First-principles data

* hexagonal InS in P6_3/mmc, #194: HSE06+D3(BJ) calculated min. direct gap 1.640 eV, mh* (harmonic average over directions) 0.359 m0; vs expt.: InS (Pnnm): smallest direct gap = 2.44 eV (single crystal, 300 K, optical measurements)
* monoclinic CdPbSe3Sn in P2_1/m, #11: HSE06 calculated min. direct gap 1.345 eV
* rhombohedral AgMg4PdPt2 in R-3m, #166: PET-OMat-S (machine-learned potential) G_VRH 23.95 GPa, E_Hill 66.35 GPa, C11 158.7 GPa, C12 74.92 GPa, C13 55.53 GPa, C33 177.1 GPa
* cubic C4HfSi3 in P-43m, #215, Imm2 ordering, 50% unlike pairs: PET-OMat-S (machine-learned potential) bulk modulus B0 184 GPa
* monoclinic NaO8P3 in C2/m, #12: GLLB-SC calculated min. direct gap 8.488 eV
* cubic CoCu3 in Pm-3m, #221, parallel spins: WC largest local spin magnetic moment μ_spin 1.306 μ_B
* tetragonal Co2CuNb3 in P4/mmm, #123: HSE06 calculated band gap Eg 0.00 eV
* monoclinic S4SeSr6Te in C2/m, #12: HSE06 calculated min. direct gap 3.334 eV, mh* (harmonic average over directions) 0.516 m0
* HfPd4Al3 in R-3m, -2% biaxial strain in the (0001) plane: PET-OMAD-S (machine-learned potential) volume per atom 14.9 A^3/atom
* monoclinic CNTi2 in C2/m, #12: r2SCAN density of states within about 0.2 eV of the Fermi energy 0.312 states/eV per atom
* GdCuOSe in P4/nmm: PBEsol+U largest local spin magnetic moment μ_spin 6.852 μ_B
* tetragonal NiPt2Ta in I4/mmm, #139, uniaxially strained by +3% along [001]: MACE-MPA-0 (machine-learned potential) E_strained − E_unstrained 10.32 meV/atom, uniaxial stress (tension positive) 7.594 GPa
* orthorhombic BiLi9Sb2 in Immm, #71, (001) plane strained biaxially by -0.75%: mTASK calculated min. direct gap 2.260 eV
* cubic AuNi3O in Pm-3m, #221: SOGGA density of states within about 0.2 eV of the Fermi energy 1.111 states/eV per atom, G_VRH 58.23 GPa, E_Hill 160.4 GPa, C11 321.1 GPa, C12 165.5 GPa, C44 47.91 GPa
* rhombohedral MnNbO3 in R-3c, #167: v2-sregTM magnetization M 0.80 μB/atom
* tetragonal FeO4Sb in I4_1md, #109, (001) plane strained biaxially by -2.4%: HSE06 calculated min. direct gap 3.352 eV, E_strained − E_unstrained 14.55 meV/atom, mean biaxial stress (tension positive) -9.122 GPa
* ZrTa6C7 in C2/m, +1% biaxial strain in the (001) plane: PBEsol volume per atom 11.3 A^3/atom
* rhombohedral AlCr2O6Sc in R3, #146, uniaxially strained by +0.8% along [0001]: PBEsol largest local spin magnetic moment μ_spin 2.803 μ_B, spin-orbit-induced magnetic anisotropy energy (positive for an easy axis) -0.001 meV/atom, magnetocrystalline anisotropy energy density (positive for an easy axis) -0.024 MJ/m³, μ_orb of the most magnetic element -0.029 μ_B, E_strained − E_unstrained 0.403 meV/atom, uniaxial stress (tension positive) 1.865 GPa
* monoclinic O12Ru7Si2 in C2/c, #15: r2SCAN (remark: doubtful: the cells may be in different spin or electronic states, so their differences needn't come from the stated change) min. optical phonon freq. at Γ (imag. as negative) 40.61 cm⁻¹
* trigonal ordered W0.5Mo0.5SSe in P3m1, #156: RPA@r2SCAN formation enthalpy -0.85 eV/atom
* alpha-O4TeV in P2_1/c, #14, (100) plane strained biaxially by +1%: PBEsol magnetization M 0.17 μB/atom
* cubic CoIn4 in Im-3m, #229: HSE06 formation enthalpy 0.02 eV/atom
* anti-rutile NTi2, (100) plane strained biaxially by -1.2%: r2SCAN volume per atom 12.1 A^3/atom; vs expt.: unstrained NTi2 (P42/mnm): volume = 12.37 Å³/atom (diffraction)
* orthorhombic AgCu2GaS4 in Pmn2_1, #31: HSE06 calculated band gap Eg 0.00 eV
* C6H4S4 in P-1: rVV10 min. optical phonon freq. at Γ (imag. as negative) 23.87 cm⁻¹
* TiNbRu2Co2 in Imm2, +2.25% biaxial strain in the (010) plane, other dimensions held: PBEsol density of states within about 0.2 eV of the Fermi energy 1.283 states/eV per atom, E_strained − E_unstrained 22.67 meV/atom, mean biaxial stress (tension positive) 11.28 GPa
* In2AlP2As in P3m1, +1.6% biaxial strain in the (0001) plane, other dimensions held: PET-OMAD-S (machine-learned potential) E_strained − E_unstrained 5.918 meV/atom, mean biaxial stress (tension positive) 2.338 GPa
* rhombohedral C4GeTa2Ti in R3m, #160: PET-OMAD-S (machine-learned potential) min. optical phonon freq. at Γ (imag. as negative) 63.01 cm⁻¹
* tetragonal Ba2BrInO3 in P4/nmm, #129: MS1 me* 0.35 m0
* MgZn2SSe2 in Cmc21: HSE06 calculated band gap Eg 3.21 eV
* cubic HgNi7 in Fm-3m, #225: TM formation enthalpy 0.15 eV/atom
* trigonal Ca2CN2H2 in P-3m1, #164: PBEsol εs 8.3